DFT results

Task: estimate the vdW-DF3-opt1 result for ordered In0.875Ga0.125P0.125As0.875 (space group #1).
Answer: computed highest occupied to lowest unoccupied eigenvalue gap 0.025 eV

Q: What does RS-DDH give for Bi on the Cd site in CdCu2SiS2Se2 (space group #5) (1 of 4 replaced)?
A: The computed highest occupied to lowest unoccupied eigenvalue gap is 0.000 eV.

Task: estimate the r2SCAN meta-GGA result for the (110) face of Al3Ni2Mn (space group #123) (d_slab = 7.9 Å) (remark: doubtful: it includes the strain energy of another functional's geometry).
Answer: surface energy 1.7 J m⁻²

Q: What does PBEsol+SOC give for Ti2FeAl3 (space group P63/mmc)?
A: The magnetic moment is 0.0 Bohr magnetons per atom.

Q: What does r2SCAN meta-GGA give for O on the F site (next to 1 Hf and 1 Li) in HfCaLi2F8 (space group #82) (1 of 32 replaced)?
A: The total spin moment m_s of the cell is 1 μ_B and the maximum site-projected spin moment is 0.819 μ_B.

Task: estimate the r²SCAN+SOC result for Ag3Au8 (space group #12) (remark: doubtful: it includes the strain energy of another functional's geometry).
Answer: ΔH_f -0.1 eV atom⁻¹

Task: estimate the optPBE-vdW result for the (10-10) face of SnTi2O6 (space group #162) (d_slab = 13.0 Å) (remark: doubtful: it includes the strain energy of another functional's geometry).
Answer: surface energy 1.8 J m⁻²

Q: What does r2SCAN meta-GGA give for the (100) face of Ga2ZnTi5 (space group #139) (d_slab = 9.9 Å)?
A: The electronic DOS in a window of about ±0.2 eV centered on the Fermi energy is 1.065 states/eV per atom.

Q: What does r2SCAN meta-GGA give for a sheet of WNb2S5Se (space group #8) (2-layer-thick film) (remark: doubtful)?
A: The work function φ is 6.2 eV.

Q: What does r²SCAN+rVV10 give for the (001) surface of Hf2CoNi6 (space group C2/m) (11.9 Å film)?
A: The electronic DOS in a window of about ±0.2 eV centered on the Fermi energy is 0.935 states/eV per atom, the DOS spin polarization near E_F is -36.95 % and the maximum site-projected spin moment is 1.514 μ_B.

Q: What does HSE06 hybrid DFT give for a neutral Na self-interstitial in InNa3Cl6 (space group #148) (30-atom simulation cell)?
A: The computed largest energy gap near the Fermi level is 3.151 eV, the computed highest occupied to lowest unoccupied eigenvalue gap is 1.000 eV, the total spin moment m_s of the cell is 0.987 μ_B and the maximum site-projected spin moment is 0.460 μ_B.

Q: What does HSE12s give for Ca5MgS6 (space group C2/m)?
A: The computed energy gap is 3.6 eV.

Task: estimate the PBEsol+DMFT result for O on the S site (3-fold site) in lacunar spinel AlV4S8 (space group #216) (12.5% O doping) (remark: doubtful: the result may owe much to the strain of another method's geometry).
Answer: largest long-lived d-shell local moment in the paramagnetic state 1.152 μ_B and maximum short-time (τ = 0) d-shell moment 2.057 μ_B

Task: estimate the r2SCAN meta-GGA result for the (101) face of Rh2IrTi3 (space group #123) (d_slab = 8.4 Å).
Answer: surface energy 2.3 J m⁻²

Q: What does PET-MAD-S 1.6 (machine-learned potential) give for a neutral Cu antisite on the As site (4-fold site) in Cu4AgCa2As3 (space group #115) (30-atom cell, chemical potentials of the pure elements)?
A: The energy of formation is 1.5 eV.

Task: estimate the PBEsol+D3(BJ) result for the (110) face of CaSrGe (space group #216) (d_slab = 5.2 Å).
Answer: VBM depth below vacuum 2.0 eV

Q: What does BEEF-vdW give for MgLi2Cl4 (space group #65)?
A: The computed largest energy gap near the Fermi level is 6.231 eV and the computed highest occupied to lowest unoccupied eigenvalue gap is 6.231 eV.

Q: What does r²SCAN+D3(BJ)-ATM+SOC give for In2Ti5 (space group #12)?
A: The electronic DOS in a window of about ±0.4 eV centered on the Fermi energy is 1.028 states/eV per atom.

Q: What does BLYP give for N on the O site (next to 1 B and 1 P) in stillwellite-type barium borophosphate (1 of 15 replaced)?
A: The total spin moment m_s of the cell is 1 μ_B and the maximum site-projected spin moment is 0.692 μ_B.

Task: estimate the PET-OMat-S (machine-learned potential) result for Ba2Pd6GaAl (space group R-3).
Answer: Voigt–Reuss–Hill shear modulus 18.52 GPa, isotropic Young's modulus in the Voigt–Reuss–Hill (VRH) scheme 49.97 GPa, C11 100.7 GPa, C12 42.04 GPa, C13 33.50 GPa and C33 81.18 GPa

Q: What does r2SCAN meta-GGA give for a neutral vacant Zn site in ZnMg5 (space group #155) (48-atom simulation cell) (remark: doubtful)?
A: The electronic DOS in a window of about ±0.4 eV centered on the Fermi energy is 0.314 states/eV per atom.

Q: What does DFT (PBEsol) give for a neutral vacant Ga site (site 2 of 2) in ordered In0.4Ga0.6Sb (space group #119) (30-atom cell, chemical potentials of the pure elements)?
A: The energy of formation is 2.2 eV.

Q: What does r²SCAN+rVV10 give for Ge substituting for Ta in B-Ta2O5 (space group C2/c) (1 in 8)?
A: The computed largest energy gap near the Fermi level is 2.919 eV and the computed highest occupied to lowest unoccupied eigenvalue gap is 0.703 eV.
Experimentally, undoped Ta2O5 (Amm2) has a band gap of 4.0 eV (powder, diffuse reflectance).

Task: estimate the r²SCAN+rVV10 result for MnNb2Ta2 (space group #139).
Answer: electronic DOS in a window of about ±0.2 eV centered on the Fermi energy 0.772 states/eV per atom